Calculated properties

Ge1 O6 V2 (P-1) was studied in Boltzmann equation in r²SCAN+U (remark: without scattering by spins), where its lattice thermal conductivity anisotropy κ_max/κ_min at room temperature (r2SCAN+U) equals 2.86, its lattice thermal conductivity κ_l along the lowest-conductivity direction, calculated with r²SCAN+U at room temperature equals 7.96 W m-1 K-1 and its directionally averaged κ_L at room temperature (BTE, r2SCAN+U) equals 13.92 W m-1 K-1.
Within DFT-HSE06, tetragonal double perovskite Sr2GaSbO6 is found to have a computed band-gap energy of 3.34 eV. As measured, it has a band gap of 3.83 eV (B-site ordered tetragonal double perovskite, powder, 300 K, diffuse reflectance).